Simulation summary

We ran rSCAN on polar orthorhombic hafnia (0 1 0) in Pca2$_{1}$, #29 (5.1 Å thick layer) and found that its EA is 3.7 eV. When HfO2 (phase not stated) is measured, the electron affinity is 2.5 eV.
When the (1 1 0) surface of InP (indium phosphide) (8.4 Å thick layer) is calculated with PBE+D3, the EA is 4.0 eV. In experiments on the (110) surface of InP (F-43m), the electron affinity is 4.4 eV ((110) face, derived from the photoelectric threshold).
When a 2D form of Bi$_{3}$SbSeTe$_{5}$ is calculated with WC (remark: doubtful), the EA is 4.7 eV.
When SnSi (1 0 0) in Pmma, #51 (H-capped slab of thickness 10.5 Å) is calculated with DFT (PBE), the EA is 3.7 eV.